Simulation summary

Zr₅Mo (C2/m) | r2SCAN meta-GGA | V/N 21.8 Å³ per atom
Ag₈GaAl₇O₁₆ (P3̄m1) | HSE06 hybrid DFT | V/N 11.2 Å³ per atom
Hf₃Te₂ (I4/mmm), spin polarization neglected | r2SCAN+rVV10 | V/N 24.8 Å³ per atom
Y₃SnSe₂ (C2/c) | r2SCAN+rVV10 | V/N 25.9 Å³ per atom
wurtzite-stannite Cu₂MgSiS₄ | r2SCAN meta-GGA | V/N 18.6 Å³ per atom; vs measured: volume 18.83 Å³/atom (293 K, diffraction)
BiAsS3 (Pna21) | r2SCAN meta-GGA | V/N 26.2 Å³ per atom
CsCu₃O₂ (P3̄m1) | r2SCAN+rVV10 | V/N 20.1 Å³ per atom; vs measured: volume 21.65 Å³/atom (diffraction)
La₃Ni₂Zn (P2₁/c) | r2SCAN meta-GGA | V/N 23.1 Å³ per atom